Computed values

[DFT-r2SCAN] MnAlSi (Fdd2): formation energy = -0.26 eV/atom
[DFT-PBEsol] cubic ZnCo₃H (Pm-3m, No. 221): formation energy = -0.01 eV/atom
[r2SCAN+rVV10] Hg3O2Cl2 (P21/c): formation energy = -0.64 eV/atom
[DFT-r2SCAN] tetragonal Sn₂AuMn₅ (P4/mmm, No. 123): formation energy = -0.10 eV/atom
[DFT-PBE] tetragonal Ga₂BeIr₂Nb₂ (I-42d, No. 122): formation energy = -0.46 eV/atom
[DFT-r2SCAN] LuAgS2 (R-3m): formation energy = -1.48 eV/atom
[r2SCAN+U] triclinic CrMnI₄ (P-1, No. 2): formation energy = -0.71 eV/atom
[DFT-HSE06] cubic BiKCs₂F₆ (Fm-3m, No. 225): formation energy = -2.71 eV/atom
[DFT-r2SCAN] cubic SnRb₂H₆ (Fm-3m, No. 225): formation energy = -0.07 eV/atom
[r2SCAN+rVV10] tetragonal CaBeO₄H₄ (I4₁/a, No. 88): formation energy = -1.94 eV/atom
[DFT-r2SCAN] orthorhombic CoUB₂ (Pnma, No. 62): formation energy = -0.32 eV/atom
[HSEsol] SrCaP2Se6 (P21): formation energy = -1.07 eV/atom
[DFT-r2SCAN] K2PtS2 (Immm): formation energy = -1.12 eV/atom
[r2SCAN+U] MnOs2O6 (C2/m): formation energy = -1.41 eV/atom
[DFT-PBE] hexagonal Al₉FeMg₃Si₅ (P-62m, No. 189): formation energy = -0.12 eV/atom
[r2SCAN+rVV10] monoclinic NaOH·2H₂O (Cm, No. 8): formation energy = -1.21 eV/atom
[DFT-r2SCAN] cubic CuBa₂SbO₆ (Fm-3m, No. 225): formation energy = -2.01 eV/atom
[DFT-r2SCAN] orthorhombic Pt₂MgCaNa (Imm2, No. 44): formation energy = -0.69 eV/atom
[DFT-r2SCAN] Mg2CoNi3 (R-3m): formation energy = -0.11 eV/atom
[DFT-PBE] monoclinic Os₄W₇V₅ (P2, No. 3): formation energy = -0.16 eV/atom
[DFT-r2SCAN] Dy2W3O12 (C2/c): formation energy = -2.88 eV/atom [experimental value: formation enthalpy = -4636 kJ/mol (298 K)]
[DFT-HSE06] monoclinic MgPb₂BaLiF₉ (Cm, No. 8): formation energy = -3.10 eV/atom
[DFT-HSE06] zinc-blende GaP (F-43m): formation energy = -0.52 eV/atom [experimental value: formation enthalpy = -100 kJ/mol, or -0.53 eV/atom (298 K, thermochemical tables)]
[r2SCAN+U] LiV(PO4)F (P-1): formation energy = -2.74 eV/atom